First-principles data

crystal & space group & system & functional & remark & result & experiment \\
\hline
Pb$_{7}$SiC$_{4}$ & P3m1 & at 2 GPa & r2SCAN+rVV10 & - & cell volume per atom 23.0 Å³ per atom & - \\
Li$_{2}$GeS$_{3}$ (lithium metathiogermanate) & Imm2 & - & LDA & doubtful: it includes the strain energy of another functional's geometry & ΔE$_{f}$ -0.97 eV atom⁻¹ & - \\
Mg$_{2}$CuScS$_{4}$ & I-42m & - & SCAN & - & calculated bandgap energy 2.19 eV & - \\
C$_{6}$H$_{12}$N$_{2}$S$_{4}$ & P-1 & - & PBEsol+D3(BJ) & doubtful & conduction-band effective mass 0.55 m_0 & - \\
Lu$_{3}$PtAu$_{2}$ & P4/mmm & - & LDA & without LO-TO splitting & highest Γ-point phonon frequency 133 cm-1 & - \\
Cr$_{4}$Al$_{11}$ & P-1 & +3.6% uniaxial deformation along [100] & TM & - & calculated bandgap energy 0.00 eV & - \\
AgCo$_{2}$SbTe$_{4}$ & I-42m & - & r²SCAN & - & crystallographic density D$_{x}$ 6.402 g/cm^3; mean nearest-neighbour distance 2.538 Å; unit-cell parameter a 5.935 Å; lattice parameter c 12.64 Å; average Co-site bond length (4 nearest neighbors) 2.434 Å & - \\
V$_{2}$Nb$_{2}$S$_{5}$Se$_{3}$ & Pm & magnetic moments reversed on every other (001) plane & r2SCAN+D3(BJ) & doubtful: it includes the strain energy of another functional's geometry & energy difference E − E$_{FM}$ (reference initialized as FM) 10.20 meV per V atom & - \\
alpha-tin monoxide & - & -1.2% uniaxial deformation along [110] & LDA+SOC & - & density of states within about 0.2 eV of the Fermi energy 0.054 states/eV per atom & - \\
TaGe & P63/mmc & - & LDA & - & density of states within about 0.2 eV of the Fermi energy 0.831 states/eV per atom & - \\
CrMoSi$_{3}$C$_{5}$ & R3m & - & r²SCAN & - & net spin moment 0.21 μB per atom & - \\
NaLiCuF$_{6}$ & P-31c & - & PBEsol & - & ΔE$_{f}$ -1.93 eV atom⁻¹ & - \\
calcite-type ytterbium borate & - & - & LDA & - & calculated bandgap energy 0.00 eV & - \\
BaIr$_{2}$Tl$_{5}$ & Immm & - & MACE-MPA-0 (machine-learned potential) & - & VRH shear modulus G 14.32 GPa; Young's modulus (Voigt–Reuss–Hill average) 38.99 GPa; Poisson's ratio (Voigt–Reuss–Hill average) 0.361; longitudinal acoustic velocity (polycrystalline average) 2.350 km s⁻¹; shear sound speed (polycrystalline) 1.096 km s⁻¹; Debye characteristic temperature from elastic data 122.7 K & - \\
EuCoZn$_{3}$ & Pm-3m & - & SevenNet-l3i5 (machine-learned potential) & - & VRH shear modulus G 24.04 GPa; Young's modulus (Voigt–Reuss–Hill average) 63.47 GPa; elastic stiffness constant C$_{11}$ 146.4 GPa; elastic stiffness constant C$_{12}$ 14.88 GPa; elastic stiffness constant C$_{44}$ 10.33 GPa; Poisson's ratio (Voigt–Reuss–Hill average) 0.320 & - \\
MgPb$_{3}$S$_{4}$ & C2/m & +2% (001) biaxial strain, out-of-plane dimension fixed & rSCAN & - & calculated direct band gap 1.709 eV & - \\
ZnIn$_{2}$SnN$_{4}$ & Pm & - & HSE06 & - & conduction-band effective mass 0.08 m_0 & - \\
In$_{4}$SiS$_{3}$ & Fmmm & - & HISS+SOC & - & calculated bandgap energy 0.00 eV & - \\
CaZrPb$_{2}$O$_{6}$ & F-43m & - & PBEsol & - & frequency of the lowest Γ-point optical mode (negative values denote imaginary frequencies) -220.6 cm-1; relative permittivity ε$_{r}$ (electronic contribution, averaged over directions) 5.908; strong optical absorption onset E$_{onset}$ at 10 μm⁻¹ 3.477 eV; optical reflectivity at a wavelength of 589 nm 20.28 %; real part of the complex refractive index at 589 nm 2.639; imaginary part of the refractive index at 589 nm 0.000 & - \\
K$_{2}$In$_{2}$IBr$_{5}$ & P1 & - & LDA & - & cell volume per atom 34.4 Å³ per atom & - \\
Sr$_{2}$SI$_{2}$ & P-3m1 & - & HSE06+D3(BJ) & - & calculated direct band gap 4.410 eV; median optical transition energy 7.986 eV & - \\
Mn$_{3}$Pt & Pm-3n & UUD spin structure & TM & doubtful: it includes the strain energy of another functional's geometry & energy relative to the ferromagnetically initialized state -156.1 meV per Mn atom & - \\
As$_{2}$Ga$_{2}$S$_{3}$Te$_{3}$ & R3m & -0.5% equibiaxial strain in (0001) & r2SCAN+rVV10 & doubtful: the average over energy may be far from the value at the Fermi level itself, and can even change the other way & density of states within about 0.2 eV of the Fermi energy 0.143 states/eV per atom & - \\
HfZr$_{4}$Se$_{5}$Te$_{5}$ & P3m1 & - & rev-vdW-DF2 & - & cell volume per atom 27.5 Å³ per atom & - \\
Cu$_{3}$Sc$_{3}$SiSe$_{8}$ & P-4 & - & LC-ωPBE & - & calculated bandgap energy 7.42 eV & - \\
epsilon-Ti2N & P42/mnm & +2.4% biaxial strain in the (100) plane & rVV10 & - & cell volume per atom 12.9 Å³ per atom & unstrained Ti2N (P42/mnm): volume = 12.37 Å³/atom (diffraction) \\
Pd$_{6}$InSb & P4/mmm & - & N12 & - & ΔE$_{f}$ -0.52 eV atom⁻¹ & - \\
Zr3PtPdNiSi3 & P-62m & - & TM & - & density of states within about 0.4 eV of the Fermi energy 0.556 states/eV per atom & - \\
SrMgGa4 & P-6m2 & - & HSE06 & - & calculated bandgap energy 0.00 eV & - \\
Pb$_{4}$HgSeTe$_{4}$ & I4/mmm & - & B3LYP & doubtful & real part of the complex refractive index at 589 nm 5.873 & - \\
CrGaB$_{2}$O$_{6}$ & R-3 & - & PBEsol & without LO-TO splitting & highest Γ-point phonon frequency 1236 cm-1 & - \\
HfZr$_{5}$C$_{6}$ & C2/m & +2.25% (100) biaxial strain, out-of-plane dimension fixed & r²SCAN & - & density of states within about 0.4 eV of the Fermi energy 0.142 states/eV per atom; strain energy 22.54 meV atom⁻¹; average in-plane stress (tensile positive) 11.88 GPa & - \\